First-principles data

1. gold chloride (AuCl₃) [P2₁/c, No. 14]: BEEF-vdW lattice parameter a 6.855 Å, lattice parameter b 11.665 Å, cell parameter along the c axis 6.967 Å, lattice angle β 115.21 degrees; vs observed: a = 6.57, b = 11.04, c = 6.44 Å (X-ray cell quoted from Acta Cryst. 11, on the paper's own axes)
2. lawrencite (FeCl₂) [R-3m, No. 166]: vdW-DF2 lattice parameter a 3.658 Å, cell parameter along the c axis 17.827 Å; vs observed: a = 3.593, c = 17.58 Å (lawrencite, 298 K, X-ray diffraction)
3. TiB [Pnma]: PBE+D3 lattice parameter a 6.041 Å, lattice parameter b 3.021 Å, cell parameter along the c axis 4.510 Å; vs observed: a = 6.14, b = 3.06, c = 4.57 Å (polycrystal, Debye-Scherrer X-ray powder diffraction, on the paper's own axes)
4. Nb₂AlC MAX phase: vdW-DF3-opt2 lattice parameter a 3.105 Å, cell parameter along the c axis 13.875 Å; vs observed: a = 3.103, c = 13.83 Å
5. BaSO₄ [Pnma, No. 62]: revPBE lattice parameter a 9.104 Å, lattice parameter b 5.657 Å, cell parameter along the c axis 7.364 Å; vs observed: a = 8.872, b = 5.452, c = 7.149 Å (powder XRD at ambient conditions, on the paper's own axes)
6. α-BeH₂: HSE06 lattice parameter a 4.127 Å, lattice parameter b 8.926 Å, cell parameter along the c axis 7.621 Å; vs observed: a = 4.16, b = 9.082, c = 7.707 Å (diffraction, on the paper's own axes)
7. cesium samarium cadmium selenide (CsSmCdSe₃) [Cmcm, No. 63]: vdW-DF3-opt2 lattice parameter a 4.301 Å, lattice parameter b 15.736 Å, cell parameter along the c axis 11.180 Å; vs observed: a = 4.3, b = 15.779, c = 11.201 Å (153 K, diffraction, on the paper's own axes)
8. Lu [P6₃/mmc, No. 194]: r2SCAN0 lattice parameter a 3.515 Å, cell parameter along the c axis 5.677 Å; vs observed: a = 3.51, c = 5.55 Å (hcp, 298 K)
9. cubic PrH₂: BEEF-vdW lattice parameter a 5.575 Å; vs observed: a = 5.491 Å (diffraction)
10. C14 Laves phase NbFe₂: PBE lattice parameter a 4.787 Å, cell parameter along the c axis 7.895 Å; vs observed: a = 4.831, c = 7.882 Å (C14, 298 K)
11. Li₂SiO₃ [Cmc2₁, No. 36]: BLYP lattice parameter a 9.476 Å, lattice parameter b 5.460 Å, cell parameter along the c axis 4.778 Å; vs observed: a = 9.394, b = 5.404, c = 4.649 Å (298 K, diffraction, on the paper's own axes)
12. Li3Al2 [R-3m]: vdW-DF-cx lattice parameter a 4.470 Å, cell parameter along the c axis 14.114 Å; vs observed: a = 4.482, c = 14.18 Å (powder X-ray diffraction)
13. Heusler Ni₂NbAl: vdW-DF-cx lattice parameter a 5.941 Å; vs observed: a = 5.974 Å (Cu2MnAl type)
14. cotunnite-type CaH₂ [Pnma, No. 62]: optB86b-vdW lattice parameter a 5.844 Å, lattice parameter b 3.539 Å, cell parameter along the c axis 6.731 Å; vs observed: a = 5.995, b = 3.598, c = 6.806 Å (293 K, diffraction, on the paper's own axes)
15. sodium boride (NaB₁₅) [Imma, No. 74]: BLYP lattice parameter a 5.877 Å, lattice parameter b 10.321 Å, cell parameter along the c axis 8.512 Å; vs observed: a = 5.847, b = 10.298, c = 8.415 Å (diffraction, on the paper's own axes)
16. D023 ZrAl₃ [I4/mmm, No. 139]: r2SCAN0 lattice parameter a 3.988 Å, cell parameter along the c axis 17.190 Å; vs observed: a = 4.011, c = 17.32 Å (ZrAl3 type (DO23))